{"formula": "InAlN2", "sg": "P3m1", "xc": "DFT (PBEsol)", "bulk modulus [GPa]": 162}
{"formula": "SrGaGeH", "sg": "P3m1", "xc": "r2SCAN meta-GGA", "bulk modulus [GPa]": 53}
{"formula": "rock salt niobium carbide", "measured": "bulk modulus 300 GPa (ultrasonic)", "xc": "optB88-vdW", "bulk modulus [GPa]": 295}
{"formula": "TiSiC2", "sg": "P63mc", "xc": "DFT (PBEsol)", "bulk modulus [GPa]": 188}
{"formula": "NaCuF2", "sg": "P4/mmm", "xc": "DFT-LDA", "bulk modulus [GPa]": 89}
{"formula": "SiSn", "sg": "P63/mmc", "xc": "DFT (PBE)", "bulk modulus [GPa]": 60}
{"formula": "Al6PAs2Sb3", "sg": "Pm", "xc": "DFT (PBEsol)", "bulk modulus [GPa]": 63}
{"formula": "ilmenite magnesium metastannate", "xc": "DFT (PBE)", "bulk modulus [GPa]": 140}
{"formula": "Al8P3As5", "sg": "Amm2", "xc": "PET-OMat-S (machine-learned potential)", "bulk modulus [GPa]": 72}
{"formula": "ZrSSe", "sg": "P-3m1", "xc": "PBE+D3(BJ)", "remark": "doubtful: differences from other cells or methods may come from unequal k-meshes, smearings or other settings", "bulk modulus [GPa]": 36}
{"formula": "InBPAs", "sg": "Pmm2", "xc": "DFT (PBE)", "bulk modulus [GPa]": 82}
{"formula": "Li2Se (lithium selenide)", "sg": "Fm-3m", "xc": "DFT-LDA", "bulk modulus [GPa]": 39}
{"formula": "NiAu7", "sg": "Fm-3m", "xc": "PET-OMat-S (machine-learned potential)", "bulk modulus [GPa]": 141}
{"formula": "KNaGeF6", "sg": "F-43m", "xc": "DFT (PBE)", "bulk modulus [GPa]": 33}
{"formula": "In2AlAs2Sb", "sg": "Imm2", "xc": "PET-OMAD-S (machine-learned potential)", "bulk modulus [GPa]": 53}
{"formula": "cubic perovskite cesium tin iodide", "xc": "DFT (PBE)", "bulk modulus [GPa]": 15}
{"formula": "Co2Pt3Ni3", "sg": "Pmmm", "xc": "MACE-MPA-0 (machine-learned potential)", "bulk modulus [GPa]": 222}
{"formula": "anti-Ruddlesden-Popper Sr4Sb2O", "xc": "SevenNet-l3i5 (machine-learned potential)", "bulk modulus [GPa]": 38}
{"formula": "anatase titanium dioxide", "sg": "I41/amd", "measured": "bulk modulus 179 GPa (anatase, single crystal, 298 K, high-pressure single-crystal X-ray diffraction)", "xc": "MACE-MPA-0 (machine-learned potential)", "bulk modulus [GPa]": 176}
{"formula": "GaAl2As2Sb", "sg": "P3m1", "xc": "PET-OMAD-S (machine-learned potential)", "bulk modulus [GPa]": 59}
{"formula": "Ga4AlSb5", "sg": "I-4", "xc": "PET-MAD-S 1.6+D3(BJ) (machine-learned potential)", "bulk modulus [GPa]": 52}
{"formula": "RuIrGeSi", "sg": "P21", "xc": "PET-OMat-S (machine-learned potential)", "bulk modulus [GPa]": 146}
{"formula": "open-framework silicon (Si24)", "sg": "Cmcm", "measured": "bulk modulus 91 GPa (powder, synchrotron X-ray diffraction in a diamond anvil cell)", "xc": "r2SCAN meta-GGA", "bulk modulus [GPa]": 85}
{"formula": "Sr2NbSnO6", "sg": "P4/mmm", "xc": "MACE-MPA-0 (machine-learned potential)", "bulk modulus [GPa]": 132}
{"formula": "LiAu3O2", "sg": "R-3m", "xc": "SevenNet-l3i5 (machine-learned potential)", "bulk modulus [GPa]": 63}
{"formula": "FeSi-type OsSi", "sg": "P213", "xc": "DFT (PBEsol)", "bulk modulus [GPa]": 234}
{"formula": "NbRuCo3Cu3", "sg": "P-4m2", "xc": "SevenNet-l3i5 (machine-learned potential)", "bulk modulus [GPa]": 198}
{"formula": "Ta4CN3", "sg": "Pm-3m", "xc": "SevenNet-l3i5 (machine-learned potential)", "bulk modulus [GPa]": 345}
{"formula": "cubic cadmium fluoride", "measured": "bulk modulus 105.4 GPa (adiabatic)", "xc": "DFT (PBEsol)", "bulk modulus [GPa]": 108}
{"formula": "NiNbMo2", "sg": "Fm-3m", "case": "lattice parameters set to TiNbMo2 values", "xc": "DFT (PBE)", "bulk modulus [GPa]": 152}
{"formula": "TiSi2GeO8", "sg": "P-1", "xc": "DFT (PBEsol)", "bulk modulus [GPa]": 258}
{"formula": "YGa2InN4", "sg": "P2/m", "xc": "PET-MAD-S 1.6 (machine-learned potential)", "bulk modulus [GPa]": 195}